Calculated properties

crystal & space group & system & experiment & theory & result \\
\hline
hexagonal MnNiGe & P63/mmc & +1.5% uniaxial strain along [1-100] & - & PBE & DOS near E$_{F}$ (about ±0.2 eV) 0.713 states/eV per atom; spin polarization near the Fermi level -20.72 %; maximum spin magnetic moment on a single atom 2.936 μ_B; strain energy 1.473 meV atom⁻¹; stress along the uniaxial loading direction (positive for tension) 2.696 GPa \\
cubic B$_{4}$PN$_{3}$ & P$\bar{4}$3m & - & - & PBEsol & volume 7.3 Å³/atom \\
cubic ZnF$_{2}$ & Fm$\bar{3}$m & - & - & revPBE+D3(BJ) & relative energy (rutile phase = 0) 121.2 meV atom⁻¹ \\
orthorhombic WTiO$_{4}$ & Cmmm & +1.2% [100]/[001] shear strain & - & r2SCAN & DOS near E$_{F}$ (about ±0.2 eV) 0.608 states/eV per atom \\
rhombohedral Bi$_{2}$Te$_{3}$ & R$\bar{3}$m & 4.5 GPa & Bi2Te3 (R-3m) at ambient pressure: shear modulus 18 GPa (polycrystal, 300 K, resonant ultrasound), Young's modulus 32 GPa, C11 68.5 GPa (280 K, ultrasound), C12 21.77 GPa (single crystal, 300 K), C13 27.04 GPa (single crystal, 300 K, sound velocity) & LDA & modulus of rigidity (Hill average) 34.78 GPa; VRH Young's modulus 89.02 GPa; elastic constant C$_{11}$ 111.8 GPa; elastic constant C$_{12}$ 32.79 GPa; elastic constant C$_{13}$ 55.38 GPa \\
rhombohedral PbZnSeTe & R3m & - & - & PBE & density ρ 5.728 g/cm3; average nearest-neighbor distance 2.674 Å; a-axis lattice constant 4.412 Å; c lattice constant 24.72 Å; average distance from the Pb site to its 4 nearest neighbors 3.045 Å \\
C & - & nanosheet, strained +2.4% along both in-plane axes & - & PBEsol & strain energy 37.11 meV atom⁻¹; average in-plane stress (tensile positive) 9.028 N/m \\
SiO2 & P6222 & - & SiO2 (alpha quartz, P3121): formation enthalpy -910.7 kJ/mol (single crystal, 298.15 K) & PBEsol & formation energy -2.88 eV per atom \\
Cs2ZrCl3I3 & R3m & - & - & PBEsol & calculated band gap 2.03 eV \\
monoclinic VMo$_{3}$Te$_{2}$S$_{6}$ & Pm & -0.8% axial strain in the [100] direction & - & LDA & volume 18.7 Å³/atom \\
monoclinic Ca$_{2}$SiO$_{4}$ & P2$_{1}$/c & - & volume 12.38 Å³/atom (diffraction) & MACE-MPA-0 (machine-learned potential) & volume 14.0 Å³/atom \\
trigonal CoAg$_{2}$ & P$\bar{3}$m1 & lattice fixed to that of CoCu$_{2}$ & - & PBEsol & net magnetic moment μ 0.39 μ_B/atom \\
cubic GeTe & - & - & GeTe (R3m): bulk modulus 36.7 GPa (resonant ultrasound spectroscopy at room temperature) & r2SCAN & B$_{0}$ 52 GPa \\
Pt2AlO4 & Fd-3m & - & - & PBE & lowest Γ-point phonon frequency excluding acoustic modes (imaginary reported as negative) -334.9 cm⁻¹ \\
Zn3S2Te & P3m1 & -2% biaxial strain in the (0001) plane & - & HSEsol & calculated direct band gap 1.144 eV \\
Co2Ni2PtSi3 & Pm & on the lattice of Co2Ni2GeSi3 & - & PBE & calculated band gap 0.00 eV \\
beta-tin Si & I4$_{1}$/amd & - & Si (Fd-3m): volume 20.02 Å³/atom (diffraction) & MACE-MPA-0 (machine-learned potential) & volume 15.2 Å³/atom \\
monoclinic Cd$_{6}$S$_{5}$Se & C2/m & - & - & PBE & volume 21.1 Å³/atom \\
monoclinic ZrSn$_{3}$S$_{6}$Se$_{2}$ & Cm & - & - & PBEsol & density ρ 4.620 g/cm3; average nearest-neighbor distance 2.560 Å; a-axis lattice constant 12.76 Å; lattice constant b 7.488 Å; c lattice constant 7.327 Å; cell angle beta (conventional cell) 125.0 ° \\
rhombohedral Cu$_{3}$SbS$_{4}$ & R3m & 1.5 GPa & Cu3SbS4 (famatinite, I-42m) at ambient pressure: density 4.66 g/cm³ (calculated from X-ray cell) & PBE & a-axis lattice constant 3.729 Å; c lattice constant 39.08 Å; density ρ 4.665 g/cm3; average nearest-neighbor distance 2.297 Å; first-shell ⟨d⟩ at the S site 2.250 Å \\
monoclinic LaTaO$_{4}$ & - & under uniaxial strain of +1% in the [010] direction, other dimensions fixed & - & LDA & direction-averaged hole mass m$_{h}$ (harmonic mean) 1.820 m_e; strain energy 0.995 meV atom⁻¹; stress along the uniaxial loading direction (positive for tension) 2.846 GPa \\
wurtzite AlAs & P63mc & - & - & PBEsol+D3(BJ) & lowest Γ-point phonon frequency excluding acoustic modes (imaginary reported as negative) 64.03 cm⁻¹ \\
cubic Sr$_{2}$TiMnO$_{6}$ & Fm$\bar{3}$m & - & - & r2SCAN & maximum spin magnetic moment on a single atom 2.770 μ_B \\
monoclinic PtRuNi$_{2}$Si$_{4}$ & Pm & +1.6% biaxial strain in (001), no Poisson relaxation & - & PBE & DOS near E$_{F}$ (about ±0.2 eV) 0.324 states/eV per atom; strain energy 8.159 meV atom⁻¹; ⟨σ$_{∥}$⟩ (tension positive) 5.932 GPa \\